DFT results

Calculations on elemental silver (Ag) with GGA-PBE yield a mean Fermi velocity of 13.91 10⁵ m/s, a shear modulus (Hill average) of 27.94 GPa, a Young's modulus (Hill average) of 76.09 GPa, an elastic constant C11 of 111.7 GPa, an elastic constant C12 of 81.56 GPa and an elastic constant C44 of 42.23 GPa. In the lab, it shows a shear modulus of 30.3 GPa (293 K, isotropic aggregate), a Young's modulus of 82.7 GPa (fcc), a C11 of 120 GPa (fcc, single crystal, 298 K), a C12 of 93.4 GPa (fcc, 298 K) and a C44 of 46.4 GPa (single crystal, 300 K, ultrasonic pulse-echo). Calculations on L12 Au3Ni (Pm-3m, #221) with LDA yield a mean Fermi velocity of 5.268 10⁵ m/s. Calculations on Mg3P (Pm-3m, #221) with LDA (remark: doubtful) yield a mean Fermi velocity of 8.728 10⁵ m/s. Calculations on HfTiC2 (Cmmm, #65) with LDA (remark: doubtful) yield a mean Fermi velocity of 5.669 10⁵ m/s. With WC, we obtain for NiCu (Pm-3m, #221) a mean Fermi velocity of 2.147 10⁵ m/s and a largest spin moment on one atom of 0.014 μB. Calculations on SnPb (Fm-3m) with GGA-PBE (remark: doubtful) yield a mean Fermi velocity of 14.30 10⁵ m/s. Calculations on GeTiCSn (P3m1) (on the lattice of GeSiCSn) with GGA-PBEsol yield a mean Fermi velocity of 1.940 10⁵ m/s. With WC, we obtain for Ag3Zn (Pm-3m, #221) a mean Fermi velocity of 12.18 10⁵ m/s, a shear modulus (Hill average) of 35.51 GPa, a Young's modulus (Hill average) of 96.87 GPa, an elastic constant C11 of 139.8 GPa, an elastic constant C12 of 108.0 GPa and an elastic constant C44 of 60.29 GPa. With r²SCAN, we obtain for MgRuP2 (R3m, #160) (lattice fixed to that of CdRuP2) a mean Fermi velocity of 3.436 10⁵ m/s. Calculations on HfZrN2 (P-6m2, #187) with GGA-PBEsol (remark: doubtful) yield a mean Fermi velocity of 4.767 10⁵ m/s. Calculations on ruthenium monosilicide (RuSi) (P63/mmc, #194) (4.5 GPa) with GGA-PBEsol (remark: doubtful) yield a mean Fermi velocity of 2.504 10⁵ m/s. Calculations on hexagonal close-packed tin (1.5 GPa) with GGA-PBE (remark: doubtful) yield a mean Fermi velocity of 12.59 10⁵ m/s. With LDA, we obtain for NiCu2 (I4/mmm) a mean Fermi velocity of 4.846 10⁵ m/s. With GGA-PBE, we obtain for Fe3Co (R-3m, #166) (under uniaxial strain of +1% in the [11-20] direction) a mean Fermi velocity of 2.505 10⁵ m/s, a largest spin moment on one atom of 1.747 μB and a uniaxial stress, positive in tension of 2.306 GPa. Calculations on CoAg (Pm-3m, #221) with SCAN (remark: doubtful) yield a mean Fermi velocity of 5.006 10⁵ m/s. With GGA-PBEsol, we obtain for hafnium mononitride (HfN) (P63/mmc, #194) (starting from the P63/mmc structure) (remark: doubtful) a mean Fermi velocity of 5.122 10⁵ m/s. With GGA-PBEsol, we obtain for titanium mononitride (TiN) (P63/mmc, #194) (remark: doubtful) a mean Fermi velocity of 3.725 10⁵ m/s. With GGA-PBEsol, we obtain for NiAs-type scandium monotelluride (P63/mmc, #194) (ε_biax = +3% in the (0001) plane) (remark: doubtful) a mean Fermi velocity of 3.455 10⁵ m/s. With GGA-PBE, we obtain for L12 Ni3Pd (spin-polarized, FM) (remark: doubtful) a mean Fermi velocity of 2.378 10⁵ m/s. With r2SCAN+rVV10, we obtain for SiSn (Pm-3m, #221) a mean Fermi velocity of 14.25 10⁵ m/s and an energy relative to the Cm structure of 494.0 meV/atom. With GGA-PBEsol, we obtain for L12 ScGa3 (Pm-3m) (remark: doubtful) a mean Fermi velocity of 6.870 10⁵ m/s. With GGA-PBE, we obtain for WVSi2 (Pmm2, #25) (remark: doubtful) a mean Fermi velocity of 3.389 10⁵ m/s. With GGA-PBEsol, we obtain for CrNbCN (R3m, #160) a mean Fermi velocity of 4.573 10⁵ m/s and a largest spin moment on one atom of 2.337 μB. With GGA-PBE, we obtain for Co2OS (P-6m2, #187) (2.5 GPa) a mean Fermi velocity of 1.875 10⁵ m/s.